one-shot HSE06 on r2SCAN+rVV10 orbitals and geometries predicts that an isolated TiO₂(101) slab of 4 cation layers cleaved from bulk anatase (I41/amd) (2×1 cell, with 1 H2O taken up on each face per 39 Å² cell) (remark: this method missed its lab check; sensitive to the arrangement of H; the k-mesh can miss a band edge) has an average bulk-referenced IP of the two surfaces of 7.89 eV.
ωB97M-V//r2SCAN+rVV10 with a CCSD(T) cluster correction gives the etch step (*O)Si(CH3)3 + HF(g) + NH3(g) → (*O)SiF(CH3)2 + CH4(g) + NH3(g) (HF replacing CH3, with NH3 as the proton's relay) on α-cristobalite SiO2(101) with 2.4 OSiMe3 and 2.4 OH per nm² (1.63 nm² cell) (remark: r2SCAN+rVV10 missed its lab check on barriers; a higher saddle may lie on the way) an activation barrier relative to the adsorbed state of 2.23 eV, a TS energy relative to separated reactants of 0.95 eV and a reverse activation energy from the adsorbed products of 3.38 eV.
a mean-field microkinetic model on RPBE//rev-vdW-DF2 (worse than guessing on published processes) predicts that thermal ALD of Mo on Mo(110) from MoH2(EtCp)2, then O2, then CH3OH (doses: 10 Pa for 2 s then 100 Pa for 10 s then 100 Pa for 10 s, with 5 s purges) (remark: this model missed its lab check; the precursor already loosens a ligand as it lands; the model has no sink for the precursor's carbon, so any that stays limits growth; saturation is unsure, as dense layers rebuild the surface; self-limited growth; the precursor alone deposits more if its residues can form a compound) has a net growth per cycle (GPC) of Mo at 300 °C of 14 atoms/nm² and a net growth per cycle (GPC) of Mo at 400 °C of 2.2 atoms/nm².
rev-vdW-DF2//r2SCAN+rVV10 gives an inhibitor layer of (dimethylamino)trimethylsilane (bound by SiMe3(NMe2) + H* → SiC3H9* + C2H7N) on hydroxylated rutile SnO2(110), with 4.7 terminal OH and 4.7 bridging OH per nm² (1.29 nm² cell) (remark: r2SCAN+rVV10 missed its lab check on layers' densities and losses; this layer may not form) a saturated surface coverage, with filling stopped when sites run out or the energy gain per further molecule is more than 0.5 eV below that of the first of 2.3 molecules per nm².
r2SCAN+rVV10 gives Ta single atom + V_S(top) in free-standing 1H-MoS₂ monolayer (at the transition state for passing through) a height above the mid-plane of the sheet of -1.43 Å, a Bader partial charge of tantalum of 1.38 e, a Hirshfeld spin moment of Ta of 0.04 μ_B, a total spin moment of the cell of 1 μ_B, a distance of closest approach between Ta and S atoms of 2.29 Å and a distance of closest approach between Ta and Mo atoms of 2.49 Å.
PBE0-D3(BJ)//ωB97X-D3(BJ) gives the reactant complex of the gas-phase reaction MoH2Cp2 + HOSiH2OSiH2OH → MoH(OSiH2OSiH2OH)Cp2 + H2 (singlet; second reactant: a molecular model of a pair of neighbouring silanols; surface modeled: silica) (remark: not checked against measurements) an enthalpy change from the free reactants at 298 K of -61.7 kJ/mol.
vdW-DF2 gives SiF₂ adsorbed on the clean Si-Co-Si-terminated CoSi₂(111) surface (coverage 0.91 per nm², intact) a shortest interfacial Si-Co bond, adsorbate Si to substrate Co of 2.22 Å.
r2SCAN+rVV10 gives a surface Si atom (bonded to 3 Si, and to S of the adsorbate; 0.5 Å below the adsorbate-free surface's top heavy atom) beside intact adsorbed BuSH on clean Si(100)-p(2×2) surface with asymmetric dimers (coverage 0.85 per nm²) a smallest bond length d(Si–Si) of 2.36 Å, a largest bonded Si–Si distance of 2.42 Å and a Si–S(ads) bond length of 2.32 Å.
HISS + one-dimensional multiphonon theory with HSE06 coupling predicts that the point defect In_Zr in monoclinic zirconium(IV) oxide (net spin 1 μB at charge 0 and 0 μB at charge -1) (remark: the same atoms are lower as another defect; the host also self-traps holes; from an extrapolated curve; near or past the s-wave limit, so it only shows fast capture; such values missed their lab check badly, and real capture can be far faster) has a hole capture cross-section σp at 300 K via direct multiphonon emission, defect charge q = -1 before capture of 7.4e-13 cm².
one-shot HSE06 on r2SCAN+rVV10 orbitals and geometries predicts that a free-standing (110) film of 6 cation layers cut from tetragonal (P42/nmc) Hf0.5Zr0.5O2 (indexed on a 3.6 × 3.6 × 5.2 Å cell, Hf and Zr in alternate planes, with 1 HF taken up on each face per 26 Å² cell) (remark: not checked against measurements; it may have no barrier to the lower form; only metastable) has a surface energy σ (mean of both faces, relative to the crystal and free HF at 0 K) of 0.47 J/m2, a formation energy relative to monoclinic P21/c bulk and gas-phase HF at 0 K of 255.1 meV per cation and a [E(slab + n HF) − E(bare slab) − n E(HF)]/n of -2.192 eV.
r2SCAN-D4/SMD//B3LYP-D4 with no outer waters gives the aqueous conversion of [Mn(HPO4)(H2O)5] (octahedral, sextet, ligand bound by 1 phosphoryl O, protonated at phosphoryl O) to [Mn(HPO4)(H2O)4] (trigonal bipyramidal, sextet, ligand bound by 1 phosphoryl O, protonated at phosphoryl O) (balanced by liquid water; ligand, in any protonation state: phosphate) (remark: not checked against measurements) a standard Gibbs energy difference (products − reactants) at 25 °C of 8.7 kJ/mol.
DFT-r2SCAN predicts that WRh₃ (P6₃/mmc) has an a of 5.467 Å and a cell length c of 4.341 Å. Measurements on it find a = 5.453, c = 4.35 Å (diffraction).
scalar-relativistic r2SCAN predicts that a single gas-phase pair of neutral Ga and Ta atoms (lowest electronic state found, spin-unrestricted) has a mean-square total spin ⟨S²⟩ at a distance of 0.8 Å of 2.01, a mean-square total spin ⟨S²⟩ at a distance of 0.9 Å of 2.02, a mean-square total spin ⟨S²⟩ at a distance of 1 Å of 2.03, a mean-square total spin ⟨S²⟩ at a distance of 1.1 Å of 2.04, a mean-square total spin ⟨S²⟩ at a distance of 1.2 Å of 2.04 and a mean-square total spin ⟨S²⟩ at a distance of 1.3 Å of 2.02.
HSE06+rVV10 on r2SCAN+rVV10 geometries gives single Fe atom on free-standing ML 1H-MoSe₂ with one empty Se column (where it lands, in a periodic sheet of 79 atoms) a highest occupied level relative to vacuum on the atom side of -5.23 eV and an E_LUMO vs. vacuum level on the side with the atom of -4.13 eV.
r2SCAN+rVV10 gives Mg in place of Zn paired with Mg in place of Zn at the 180° domain wall on (21-30) in wurtzite ZnO (an IDB* with a kink every 2½ cells, whose step moves those kinks, charge 0, defect at (0.333, 0.667, 0) and (-0.333, 0.333, -0.5) of the non-polar parent's cell, one defect per 89 Å² of wall) a shortest magnesium bond at the most stable domain-wall position of 1.94 Å, a QTAIM (Bader) net charge of Mg at its lowest-energy position at the domain wall of 1.74 e, a shortest Mg bond length in the preferred domain of 1.96 Å and a QB(Mg), lower-energy domain of 1.74 e.
r2SCAN-D4//ωB97X-D3(BJ) predicts that gaseous Ru(PF3)2 (name: bis(trifluorophosphine)ruthenium) (remark: not checked against measurements) has a VDE of the anion of 2.61 eV.